Computed values

With RPBE, we obtain for NiPt3GeSi3 (Pm) a density of states within about 0.4 eV of the Fermi level of 0.298 states/eV per atom. With r2SCAN+D3(BJ), we obtain for YCI (C2/m, No. 12) a density of states within about 0.4 eV of the Fermi level of 0.246 states/eV per atom. Calculations on O substituting for N in Hf2CN (R-3m) (1 in 7) with GGA-PBE yield a density of states within about 0.4 eV of the Fermi level of 0.233 states/eV per atom. Calculations on a neutral Al_Ti center (site 2 of 3) in Ti₄Nb₃Al₉ (P4/mmm, No. 123) (32-atom simulation cell) with GGA-PBEsol yield a density of states within about 0.4 eV of the Fermi level of 0.613 states/eV per atom. With revTPSS, we obtain for a Ga_Si center in PdSi (palladium monosilicide) (P2₁3, No. 198) (on 1 of 16 sublattice sites) a density of states within about 0.4 eV of the Fermi level of 0.369 states/eV per atom. Calculations on Cd2SbAuTe5 (P3m1) with LDA yield a density of states within about 0.4 eV of the Fermi level of 0.438 states/eV per atom. With GGA-PBE, we obtain for a S_N center in WMoN₂ (P6₃/mmc, No. 194) (on 1 of 16 sublattice sites) a density of states within about 0.4 eV of the Fermi level of 0.456 states/eV per atom. Calculations on a neutral V_Se center in TaWS₃Se (P3m1, No. 156) (24-atom simulation cell) with GGA-PBE yield a density of states within about 0.4 eV of the Fermi level of 0.406 states/eV per atom. Calculations on Hf (hafnium) (Cmcm, No. 63) with LDA yield a density of states within about 0.4 eV of the Fermi level of 0.945 states/eV per atom. With rev-vdW-DF2, we obtain for a neutral W vacancy (next to 6 Ge and 4 Si) in W4Ge3Si5 (Amm2) (24-atom cell) a density of states within about 0.4 eV of the Fermi level of 0.256 states/eV per atom. Calculations on Mo2RuN3 (Cc) with r²SCAN yield a density of states within about 0.4 eV of the Fermi level of 0.459 states/eV per atom. Calculations on VMoWNbO8 (Pmmm) with MS2 (remark: doubtful) yield a density of states within about 0.4 eV of the Fermi level of 0.533 states/eV per atom. Calculations on Nb₂CN (P6̄m2, No. 187) with r²SCAN yield a density of states within about 0.4 eV of the Fermi level of 0.478 states/eV per atom. With vdW-DF, we obtain for RuCuAl₄ (P4/mmm, No. 123) a density of states within about 0.4 eV of the Fermi level of 0.371 states/eV per atom. Calculations on an Ag_Ru center in TiNbRu₂ (Fm3̄m, No. 225) (on 1 of 16 sublattice sites) with GGA-PBE (remark: doubtful) yield a density of states within about 0.4 eV of the Fermi level of 0.831 states/eV per atom. Calculations on Co (Fm-3m) with GGA-PBE yield a density of states within about 0.4 eV of the Fermi level of 1.132 states/eV per atom, a spin polarisation near the Fermi level of -68.58 % and a largest spin moment on one atom of 1.717 μB. In the lab, Co (cubic close-packed (fcc), nanocrystalline, Fm-3m) shows an ordered moment of 1.8 μB (film, 21.6 nm, for Co, 300 K, SQUID magnetometry). Calculations on Cd substituting for Pb in Ca2Au2Pb (P4/mbm) (1 in 6) with GGA-PBE yield a density of states within about 0.4 eV of the Fermi level of 0.414 states/eV per atom. Calculations on Be₂YTaSi₂ (P3̄m1, No. 164) with GGA-PBEsol yield a density of states within about 0.4 eV of the Fermi level of 0.214 states/eV per atom. Calculations on a neutral V_Sn center in La₅Sn₃ (P6₃/mcm, No. 193) (32-atom simulation cell) with r²SCAN yield a density of states within about 0.4 eV of the Fermi level of 1.019 states/eV per atom. Calculations on a Nb_Ta center (next to 4 Mo, 5 Ta and 5 W) in Ta₂W₂Mo (I4mm, No. 107) (+3% equibiaxial strain parallel to (001), Nb doping level 25%) with LDA yield a density of states within about 0.4 eV of the Fermi level of 0.590 states/eV per atom. Calculations on a neutral V_Ge center (site 3 of 3) in SnSi₃CGe₃ (R3m, No. 160) (32-atom simulation cell) with GGA-PBE yield a density of states within about 0.4 eV of the Fermi level of 0.100 states/eV per atom. Calculations on Si2CGe (R3m) with GGA-PBE yield a density of states within about 0.4 eV of the Fermi level of 0.235 states/eV per atom. With GGA-PBE, we obtain for TiWTa₂Ge₄Si₄ (C222, No. 21) a density of states within about 0.4 eV of the Fermi level of 0.358 states/eV per atom. Calculations on a neutral V_W center in W₂Nb₂AsP₃ (Fmm2, No. 42) (24-atom simulation cell) with GGA-PBEsol yield a density of states within about 0.4 eV of the Fermi level of 0.328 states/eV per atom. Calculations on TaW₃Se₈ (Pmm2, No. 25) with PBE+D3(BJ) yield a density of states within about 0.4 eV of the Fermi level of 0.258 states/eV per atom. Calculations on a neutral C vacancy (site 1 of 4) in MoSi3C4 (P3m1) (32-atom cell) with LAK (remark: doubtful: the average over energy may be far from the value at the Fermi level itself, and can even change the other way) yield a density of states within about 0.4 eV of the Fermi level of 0.286 states/eV per atom. With rSCAN, we obtain for a neutral Nb vacancy in WNbSe3Te (P3m1) (24-atom cell) a density of states within about 0.4 eV of the Fermi level of 0.346 states/eV per atom. With GGA-PBE, we obtain for MnB2 (P6/mmm) a density of states within about 0.4 eV of the Fermi level of 0.259 states/eV per atom and a largest spin moment on one atom of 2.182 μB. As measured, it has an ordered moment of 2.6 μB (for Mn, 77 K). With GGA-PBE, we obtain for Cr₂ReMoO₁₂ (Pm, No. 6) (remark: doubtful) a density of states within about 0.4 eV of the Fermi level of 0.151 states/eV per atom. Calculations on Ta2WMo (C2/m) with r²SCAN yield a density of states within about 0.4 eV of the Fermi level of 0.706 states/eV per atom. Calculations on a Sn_Bi center in alpha-bismuth (dopant: Sn, 12.5%) with GGA-PBE yield a density of states within about 0.4 eV of the Fermi level of 0.400 states/eV per atom. With GGA-PBEsol, we obtain for a Pb_Al center in manganese aluminum boride MAB phase (dopant: Pb, 10%) a density of states within about 0.4 eV of the Fermi level of 0.603 states/eV per atom, a spin polarisation near the Fermi level of 12.04 %, a net spin moment of the cell of 7.3 μB and a largest spin moment on one atom of 0.459 μB.